Formula & Symmetry & experiment & Method & Remark & Result \\
\hline
Li5BrCl4 & I4/m & - & PBE & - & atomic volume 17.9 Å^3/atom \\
Nb2Co4GaGe & P4/mmm & - & r2SCAN & - & magnetic moment per atom 0.62 μB per atom \\
PtTmGe$_{2}$ & Immm & - & r2SCAN & - & calculated density 11.19 g/cm³; E$_{hull}$ (compound itself excluded from the hull) 34 meV per atom; DOS(E$_{F}$) 0.26 per eV per atom \\
Na3W4O13 & I4/mmm & - & r2SCAN & - & calculated density 6.93 g/cm³; E$_{hull}$ (compound itself excluded from the hull) 41 meV per atom; E$_{coh}$ per atom 5.90 eV per atom; DOS(E$_{F}$) 0.06 per eV per atom \\
Li3Sc3Pt2Sn3 & Imm2 & - & r2SCAN & - & E$_{f}$ -0.79 eV per atom \\
Al$_{2}$SrS$_{4}$ & Cccm & - & PBE & - & calculated density 2.66 g/cm³; E$_{hull}$ (compound itself excluded from the hull) 7 meV per atom; E$_{coh}$ per atom 4.43 eV per atom \\
GdNi8BeSi4 & I4/mcm & - & r2SCAN & the magnetic order is undecided & maximum local magnetic moment 7.07 Bohr magnetons; μ$_{0M}$ 0.00 T; abs((N_↑ − N_↓)/(N_↑ + N_↓)) at E$_{F}$ 0.0 %; lowest energy among non-FM spin configurations, referenced to FM -1 meV per magnetic atom \\
FeCr2O4 & Fd-3m & FeCr2O4 (Fddd): band gap = 2.5 eV (single crystal, 10 K, optical conductivity onset from reflectivity) & r2SCAN & - & calculated E$_{g}$ (direct) 0.51 eV \\
GaTeI & R3m & - & r2SCAN & - & magnetic moment per atom 0.00 μB per atom \\
1T-PtSeS & - & - & vdW-DF3-opt2 & - & magnetic moment per atom 0.00 μB per atom \\
BiPbO$_{2}$I & I4mm & - & HSE06 & - & atomic volume 22.6 Å^3/atom \\
MoBaO$_{3}$ & P4/mmm & - & HSE06 & - & electronic band gap at the HSE06 level 1.10 eV \\
TlSn2F5 & P3 & - & r2SCAN & - & calculated density 5.65 g/cm³; E$_{hull}$ (compound itself excluded from the hull) 4 meV per atom; E$_{coh}$ per atom 3.92 eV per atom \\
MgAl2Se4 & P-3m1 & - & HSEsol & - & calculated VBM–CBM gap 0.24 eV \\
YCl$_{3}$ & P6$_{3}$/m & YCl3 (C2/m): formation enthalpy = -1000 kJ/mol (298 K, evaluated from experimental literature data) & r2SCAN & - & E$_{f}$ -2.61 eV per atom \\
Cr2TaO6 & P21 & - & r²SCAN+U+rVV10 & - & maximum local magnetic moment 2.15 Bohr magnetons; μ$_{0M}$ 0.63 T; lowest energy among non-FM spin configurations, referenced to FM 4 meV per magnetic atom \\
Fe$_{3}$NbB$_{2}$ & P6/mmm & - & PBE & - & atomic volume 10.2 Å^3/atom \\
rock-salt AgCl & Fm-3m & density = 5.56 g/cm³ (cerargyrite, given as specific gravity), cohesive energy = 127 kcal/mol (six-coordinate structure) & r²SCAN+rVV10 & - & calculated density 5.72 g/cm³; E$_{hull}$ (compound itself excluded from the hull) -63 meV per atom; E$_{coh}$ per atom 2.91 eV per atom \\
MnFeO$_{5}$P & C2/c & - & r²SCAN+U & - & maximum spin polarization of the current over all directions 0.0 %; max. AM spin splitting 0.00 eV; mean altermagnetic band splitting 0.000 eV; E(lowest non-altermagnetic order) − E(lowest altermagnetic order) -4.8 meV per magnetic atom \\
Li$_{2}$Si$_{3}$C$_{3}$ & P3m1 & - & r2SCAN & - & atomic volume 12.0 Å^3/atom \\
Ni$_{2}$LaAs$_{2}$ & I4/mmm & - & r2SCAN & - & bulk modulus B$_{0}$ 93 GPa \\
ZnIr$_{2}$Co & P$\bar{6}$m2 & - & PBEsol & - & calculated density 16.15 g/cm³; DOS(E$_{F}$) 0.70 per eV per atom \\
Mn$_{3}$Ta$_{3}$SiB$_{2}$ & P$\bar{6}$2m & - & a learned potential, on a structure that the potential relaxed and DFT didn't & - & mean atomic volume of the structure optimised with a machine-learned potential and not with DFT 11.83 Å^3/atom; ΔE$_{f}$ with both energy and relaxation from an ML potential instead of DFT -0.525 eV per atom; MLP-predicted formation energy with respect to competing phases for a structure relaxed by the MLP only, without DFT 58 meV per atom \\
RhK$_{2}$Te$_{2}$ & Immm & - & r²SCAN+rVV10 & the magnetic order is undecided & maximum local magnetic moment 0.65 Bohr magnetons; μ$_{0M}$ 0.07 T; abs((N_↑ − N_↓)/(N_↑ + N_↓)) at E$_{F}$ 83 %; lowest energy among non-FM spin configurations, referenced to FM 1 meV per magnetic atom \\